First-principles data

When YAl3B2N6 [P3m1] is calculated with PBEsol, the hole conductivity effective mass (directional harmonic mean) is 0.757 mₑ. When NbMoHfS₆ [P3m1, trigonal] is calculated with PBE+D3(BJ), the mean density of states in a window of roughly ±0.2 eV centred on E_F is 0.394 states/eV per atom. When Cr₂CuNaF₈ [Immm, orthorhombic] is calculated with PBE, the net spin moment is 0.5 μ_B/atom. We ran rev-vdW-DF2 on gamma-gallium(II) selenide ((0001) plane strained biaxially by +2.4%, remaining dimensions unchanged) (remark: doubtful: the gap is so narrow that the bands may be inverted) and found that its electron band mass is 0.06 mₑ. In experiments on unstrained GaSe (hexagonal, P63/mmc), the electron mass is 0.5 m_e (in the basal plane). We ran MACE-MPA-0 (machine-learned potential) on LaNi4Au [P-6m2] and found that its average volume per atom is 16 Å³/atom. When ordered Sc₀.₅In₀.₅N [P4/mmm, tetragonal] (+3% [001] uniaxial strain, lateral dimensions fixed) is calculated with GW (G₀W₀@PBE), the calculated band gap is 0.9 eV. When Br2Cl3F3 [Cm] (+2.25% biaxial strain in the (001) plane) is calculated with HSE06@PBE, the calculated E_g (direct) is 3.160 eV. We ran PBE on ZrCd₂SiO₆ [Fm3̄m, cubic] (at the lattice parameters of Cd₂TiSiO₆) and found that its calculated E_g (direct) is 0.502 eV. We ran PET-OMAD-S (machine-learned potential) on InBGaAl2As5 [R3m] and found that its elastic tensor component C44 is 31.53 GPa. When ZnMg₆O₇ [R3̄m, rhombohedral] ((112̄0) plane strained biaxially by +1%, remaining dimensions unchanged) is calculated with PBE, the average distance from each atom to its closest neighbor is 2.136 angstrom, the minimum first-shell coordination distance d_min of O is 2.122 angstrom and the d_max from O to its first coordination shell is 2.186 angstrom. We ran SCAN on iron [Fm3̄m, cubic] (remark: doubtful) and found that its average volume per atom is 12 Å³/atom. As measured, Fe (Fm-3m) has a volume of 11.58 Å³/atom (diffraction). When NaLiCrO4 [Cmcm] (+4.5% shear strain between [001] and [100]) is calculated with PBEsol, the hole conductivity effective mass (directional harmonic mean) is 2.887 mₑ, the strain energy per atom is 2.197 meV per atom and the shearing stress (τ) is 1.246 GPa. We ran PBE on In₃ScFe₂S₈ [R3̄m, rhombohedral] (+0.75% (0001) biaxial strain) and found that its net spin moment is 0.6 μ_B/atom. When Ga₄PAs₂Sb [I4̄2m, tetragonal] is calculated with PBE, the elastic Debye temperature θ_D is 319.2 K. When ZrCu [Pm3̄m, cubic] (-1.5% (111) biaxial strain) is calculated with EAM (force field), the average volume per atom is 16 Å³/atom. When HgCd₃S₃Se [Pm, monoclinic] (+1.5% strain applied along the [001] axis) is calculated with PBE+D3, the average volume per atom is 26 Å³/atom. We ran SevenNet-0+D3(BJ) (machine-learned potential) on Sn5S3Se7 [P3m1] and found that its average volume per atom is 24 Å³/atom. When InHF₂ [P4/mmm, tetragonal] is calculated with MS2, the formation enthalpy is -1.5 eV per atom. When B2 MgAg [Pm3̄m, cubic] is calculated with PBEsol (remark: without LO-TO splitting), the highest-frequency Γ mode without LO–TO splitting is 210 cm-1. When Co₃FeLi₄O₈ [R3̄m, rhombohedral] is calculated with CHGNet 0.3.0 (machine-learned potential), the average volume per atom is 8 Å³/atom. When ordered AuGa₁.₇₅Al₀.₂₅ [Amm2, orthorhombic] is calculated with PBEsol, the formation enthalpy is -0.3 eV per atom. When GeSn₄C [P3m1, trigonal] is calculated with LAK, the average volume per atom is 28 Å³/atom. We ran r2SCAN+rVV10+SOC on Ga₂InSc₃N₆ [P3m1, trigonal] (-1.2% (0001) biaxial strain) and found that its average volume per atom is 11 Å³/atom. We ran PBE+U on Sn₅Ni₂Gd₄ [C2/m, monoclinic] and found that its average volume per atom is 24 Å³/atom. We ran MS2 on NiPdTe₄ [P2/m, monoclinic] and found that its mean density of states in a window of roughly ±0.2 eV centred on E_F is 0.466 states/eV per atom. When B₃Al₃N₅P [P3m1, trigonal] is calculated with rev-vdW-DF2 (remark: doubtful), the electron band mass is 0.72 mₑ. When NbAlO₂ [R3̄m, rhombohedral] is calculated with PBEsol, the mean Fermi speed is 2.998 10⁵ m/s. We ran PBEsol on a free-standing 2D crystal of rubidium fluoride (at the lattice parameters of CsF) and found that its average distance from each atom to its closest neighbor is 2.672 angstrom, its vertical height h between the lowest and highest atoms is 2.753 angstrom and its mean distance d_avg of the 5 nearest atoms from the Rb site is 2.867 angstrom. When Hg₃Cd₃MgTe₇ [R3m, rhombohedral] (+2% (0001) biaxial strain) is calculated with PET-OMat-S (machine-learned potential), the strain energy per atom is 5.878 meV per atom and the mean in-plane stress σ_∥ (positive = tensile) is 1.280 GPa. When ordered Si₀.₅Ge₀.₅ [P6̄m2, hexagonal] (+2% strain applied along the [112̄0] axis) is calculated with GFN1-xTB (tight binding) (remark: doubtful: the gap is so narrow that the bands may be crossed or inverted), the calculated band gap is 0.0 eV. In the lab, Si0.5Ge0.5 (alloy, amorphous) shows an optical gap of 1.43 eV (film, hydrogenated a-Si,Ge:H, about 50 at.% Ge, magnetron sputtered, Tauc plot). When WMoZn12 [R-3m] is calculated with PBEsol, the maximum local spin moment is 0.001 μ_B. When Hg4Cr2As3I3 [Pm] (+1.5% biaxial strain in the (100) plane, other dimensions held) is calculated with PBEsol, the average distance from each atom to its closest neighbor is 2.585 angstrom, the minimum first-shell coordination distance d_min of Hg is 2.518 angstrom and the d_max from Hg to its first coordination shell is 3.370 angstrom.